hafnium dioxide (#61) / DFT-r2SCAN / computed smallest valence-to-conduction band gap at the same k-point: 4.926 eV; vs measured: HfO2 (monoclinic, P21/c): smallest direct gap = 5.61 eV (powder, 300 K, diffuse reflectance)
beta-trilithium vanadate / HSEsol / computed smallest valence-to-conduction band gap at the same k-point: 5.636 eV; vs measured: optical gap = 3.87 eV (single crystal, UV-visible transmission edge)
CdMgSSe (#156) / PBE+D3(BJ) / computed smallest valence-to-conduction band gap at the same k-point: 1.352 eV
Mg4Zn3O7 (#8), +3% uniaxial strain along [001] / DFT-PBEsol / computed smallest valence-to-conduction band gap at the same k-point: 2.354 eV
boron nitride (#187) / GW (G₀W₀@PBE) / computed smallest valence-to-conduction band gap at the same k-point: 6.119 eV; vs measured: BN (hexagonal (layered), P63/mmc): smallest direct gap = 6.42 eV (film, 300 K, photocurrent excitation spectroscopy)
Pb2HfTiO6 (P4mm) / B3LYP / computed smallest valence-to-conduction band gap at the same k-point: 4.365 eV
MgZn3O4 (#156), -1.2% biaxial strain in the (11-20) plane / DFT-PBEsol / computed smallest valence-to-conduction band gap at the same k-point: 1.121 eV; vs measured: Mg0.25Zn0.75O (alloy, wurtzite, P63mc): band gap = 3.8 eV (film, 300 K, optical absorption)
Mg4HfTiO8 (#17), +1.6% biaxial strain in the (001) plane / DFT-HSE06 / computed smallest valence-to-conduction band gap at the same k-point: 5.368 eV